DFT results

ScRhAuZn (I-4m2) / r2SCAN meta-GGA / absorption of a small sphere in water (400 to 700 nm): 15 μm²/μm³ / absorption of a small sphere in water (700 to 1350 nm): 4.7 μm²/μm³
WMnAl₂ (P4mm) / r2SCAN meta-GGA / mean Bader basin volume (W): 21.1 Å³ / mean Bader basin volume (Mn): 15.7 Å³ / mean Bader basin volume (Al): 8.8 Å³
VCuZn₆ (Amm2) / r2SCAN meta-GGA / nearest neighbours (Zn–Zn): 2.59 Å / nearest neighbours (Cu–Zn): 2.60 Å / nearest neighbours (V–Zn): 2.63 Å
TiAgZn₂ (P4/mmm) / r2SCAN meta-GGA / mean Bader charge (Ti): 1.01 e / mean Bader charge (Ag): -0.26 e / mean Bader charge (Zn): -0.38 e
orthorhombic CsCaI₃ / r²SCAN+rVV10 / elastic constant (C44): 7.9 GPa / elastic constant (C55): 11.2 GPa / elastic constant (C66): 8.8 GPa
Ba₃AsAt₂ (C2/m) / r²SCAN+rVV10 / mean Bader basin volume (Ba): 31.4 Å³ / mean Bader basin volume (As): 48.6 Å³ / mean Bader basin volume (At): 57.2 Å³
Hf₄InSiC₂ (P6̄m2) / r2SCAN meta-GGA / mean Bader charge (Hf): 1.67 e / mean Bader charge (In): -0.94 e / mean Bader charge (Si): -1.22 e / mean Bader charge (C): -2.25 e
ZrIrPdZn (I4̄m2) / r2SCAN meta-GGA / bulk modulus: 188 GPa
Y₂CrAlC (P4/mmm) / r2SCAN meta-GGA / resistivity times mean free path along worst axis: 47.2 ×10⁻¹⁶ Ω m²
LaPd₃Bi₃ (P6₃/m) / r²SCAN+rVV10 / width of hyperbolic range: 0.00 eV / mean interband ε2 from 800 to 2500 nm: 35
Ba₆AgN₂ (C2/m) / r²SCAN+rVV10 / elastic constant (C11): 12.6 GPa / elastic constant (C12): 12.3 GPa / elastic constant (C13): 7.4 GPa / elastic constant (C22): 24.0 GPa / elastic constant (C23): 15.2 GPa / elastic constant (C33): 24.0 GPa
NaCeP₄O₁₂ (P2₁/c) / r²SCAN+U / electron density of states mass: 33 m_e / effective density of conduction states at 300 K: 4.7e+21 per cm³ / distance to the next conduction band of its spin: 0.00 eV / distance to the conduction bottom of the other spin: 0.88 eV / hole density of states mass: 22 m_e / effective density of valence states at 300 K: 2.5e+21 per cm³
ZrNbAs (Pmmn) / r2SCAN meta-GGA / volume: 18.4 Å³/atom
Sr₄AgAuN (Cmcm) / r2SCAN meta-GGA / volume: 30.1 Å³/atom
MgTiAu4 (Cmmm) / r2SCAN meta-GGA / elastic constant (C11): 244 GPa / elastic constant (C12): 114 GPa / elastic constant (C13): 51.9 GPa / elastic constant (C22): 235 GPa / elastic constant (C23): 119 GPa / elastic constant (C33): 235 GPa
Sc₂Pd₅Cu (Pbam) / r2SCAN meta-GGA / resistivity times mean free path along worst axis: 22.5 ×10⁻¹⁶ Ω m²
Y4AsS3 (I4/mmm) / r2SCAN meta-GGA / resistivity times mean free path along worst axis: 15.3 ×10⁻¹⁶ Ω m²
MgSn₂Se₄ (C2) / r²SCAN+rVV10 / electron mass (at 4° from c): 0.58 m_e / electron mass (at 4° from the normal to the bc plane): 1.2 m_e / electron mass (along b): 1.4 m_e
β-MnS / r2SCAN meta-GGA / bulk modulus: 60 GPa [measured: MnS (alabandite, Fm-3m): bulk modulus = 72 GPa (powder, isothermal, static compression)]
K₂SbO₂(PO₄) (Pnma) / r2SCAN meta-GGA / electron density of states mass: 0.76 m_e / effective density of conduction states at 300 K: 1.6e+19 per cm³ / distance to the next conduction band: 0.19 eV / hole density of states mass: 22 m_e / effective density of valence states at 300 K: 2.5e+21 per cm³ / distance to the next valence band: 0.00 eV
Ti9Ni2Ru18B8 (P4/mbm) / r2SCAN meta-GGA / mean Bader charge (Ti): 1.49 e / mean Bader charge (Ni): 0.17 e / mean Bader charge (Ru): -0.66 e / mean Bader charge (B): -0.24 e
CeDyS3 (Pnma) / r2SCAN meta-GGA / volume: 22.9 Å³/atom [measured: volume = 22.15 Å³/atom (diffraction)]
Sr₂Pd₄Ga₃Sb (P4̄m2) / r2SCAN meta-GGA / reflectance (450 nm): 53 % / reflectance (550 nm): 67 % / reflectance (633 nm): 72 % / reflectance (650 nm): 72 %
TiPd₁₂In₃ (P4/mmm) / r2SCAN meta-GGA / absorption of a small sphere in water (400 to 700 nm): 13 μm²/μm³ / absorption of a small sphere in water (700 to 1350 nm): 3.4 μm²/μm³
Mg₆Pd₂Au (P4₂/mnm) / r2SCAN meta-GGA / states at Fermi level with spin-orbit coupling: 0.28 per eV per atom
PrZr₂F₁₁ (Ibam) / r2SCAN meta-GGA / electron density of states mass: 6.0 m_e / effective density of conduction states at 300 K: 3.7e+20 per cm³ / distance to the next conduction band: 0.02 eV / hole mass: 11 m_e / hole density of states mass: 10 m_e / effective density of valence states at 300 K: 8.4e+20 per cm³
MgZnAl14 (Amm2) / r2SCAN meta-GGA / resistivity times mean free path along worst axis: 8.12 ×10⁻¹⁶ Ω m²
YPu₂F₁₁ (Ibam) / r²SCAN+U / nearest neighbours (Pu–F): 2.17 Å / nearest neighbours (Y–F): 2.27 Å
Ca2FePt2 (Immm) / r2SCAN meta-GGA / states at the Fermi level: 0.46 per eV per atom
ScMg₄Ga₅ (P4/mmm) / r2SCAN meta-GGA / electrons per atom (filled shells, Sc 3d): 2.0 / band centre from the Fermi level (filled shells, Sc 3d): -1.85 eV / electrons per atom (filled shells, Ga 4s): 1.5 / band centre from the Fermi level (filled shells, Ga 4s): -6.16 eV / electrons per atom (filled shells, Ga 4p): 2.7 / band centre from the Fermi level (filled shells, Ga 4p): -3.03 eV
ZnCr2O4 (P1) / r²SCAN+U / mean Bader basin volume (Zn): 10.2 Å³ / mean Bader basin volume (Cr): 7.8 Å³ / mean Bader basin volume (O): 11.7 Å³
Hf₄CuZn₃ (P4/mmm) / r2SCAN meta-GGA / volume: 17.4 Å³/atom